Computed values

[BEEF-vdW] PdTiGe (#62), [001] axis strained uniaxially by +0.5%: calculated Eg = 0.00 eV
[MACE-MPA-0 (machine-learned potential)] MoCo5Al2 (R-3m): atomic volume = 12.0 Å^3/atom
[r2SCAN meta-GGA] AgC2N3 (Cmcm), +2% uniaxial strain along [001], other dimensions held: calculated lowest direct band-gap energy E_dir = 3.574 eV
[GFN1-xTB (tight binding)] CuIr8 (#139): elastic stiffness coefficient c44 = 59.12 GPa, ν (Hill average) = 0.331, polycrystalline longitudinal elastic wave velocity vl = 3.628 km s⁻¹, polycrystalline shear wave velocity = 1.823 km s⁻¹, θD^el = 245.3 K
[SevenNet-0 (machine-learned potential)] Sr2ZrO2S2 (I4/mmm): atomic volume = 19.6 Å^3/atom
[MACE-MPA-0 (machine-learned potential)] SiP2O7 (P63/m), +2% biaxial strain in the (0001) plane: strain energy per atom = 4.616 meV/atom, avg. in-plane stress (+ = tension) = 3.101 GPa
[optB88-vdW] MoSnS4 (#10): atomic volume = 21.2 Å^3/atom
[v2-sregTM] ZnCoBa2O2S2 (#156), +3.6% (0001) biaxial strain (remark: doubtful): hole effective mass mh* harmonically averaged over directions = 1.433 m_0
[r²SCAN+rVV10] Zr4N2O5 (#108), -1% (110) biaxial strain: strain energy per atom = 3.093 meV/atom, avg. in-plane stress (+ = tension) = -4.228 GPa
[rVV10] SnHfSe4 (#2), ordered P-1 structure with 50% unlike-atom pairs: total energy with respect to the C2/m-ordered phase = -9.629 meV/atom
[r²SCAN+D3(BJ)] S (sulfur) (#14), at a pressure of 8 GPa (remark: doubtful): electron band mass = 1.01 m_0
[evGW0@PBEsol] AlAgMgTe3 (#8): calculated Eg = 1.79 eV
[DFT-LDA] SnMnAgTlCl6 (#146): calculated Eg = 1.22 eV
[HSE06 hybrid DFT] AlBaBO3F2 (#176), at a pressure of 12 GPa: atomic volume = 10.8 Å^3/atom; vs expt.: AlBaBO3F2 (P63/m) at ambient pressure: volume = 12.12 Å³/atom (diffraction)
[BEEF-vdW] Al2WTi2 (#12), at a pressure of 10 GPa: density of states N(E) averaged over approximately EF ± 0.2 eV = 0.690 states/eV per atom
[TPSS] V3CoNi2Si3 (P3m1) (remark: doubtful: it includes the strain energy of another functional's geometry): ΔEf = -0.05 eV per atom
[LAK] AlGaN2 (P3m1): atomic volume = 11.1 Å^3/atom
[HSE06 hybrid DFT] Sc4La2As2S (#8), -1.6% (001) biaxial strain: calculated Eg = 0.00 eV
[r²SCAN+SOC] InZn6SrBa (#164), ordered P-3m1 structure with 0% unlike-atom pairs: calculated Eg = 0.00 eV
[PET-MAD-S 1.6 (machine-learned potential)] Cu6Pb (R-3m): ΔEf = 0.16 eV per atom
[PET-MAD-S 1.6 (machine-learned potential)] Mg2ZnSe2Te (I-4m2): atomic volume = 27.3 Å^3/atom
[r2SCAN meta-GGA] TiZrGeSi3 (#5): a-axis length = 5.004 Å, lattice parameter b = 8.582 Å, c-axis lattice parameter = 5.063 Å, ρ = 5.191 g/cm^3, ⟨dNN⟩ = 2.616 Å, lattice parameter β (conventional cell) = 119.4 degrees
[HSE06 hybrid DFT] Bi2ZnNi9 (#123), using the Ni9ZnSb2 cell parameters: magnetic moment per atom = 0.15 μB per atom
[r2SCAN meta-GGA] NiCsO2 (#63), non-spin-polarized: total energy minus that of the run with ferromagnetic starting moments = 167.2 meV per Ni atom